{"compound": "cubic BN", "space_group": "F4̄3m", "system": "(001)-plane biaxial strain: +1%", "method": "LDA", "computed smallest direct gap [eV]": 8.482, "measured": "BN (hexagonal (layered), P63/mmc): smallest direct gap = 6.42 eV (film, 300 K, photocurrent excitation spectroscopy)"}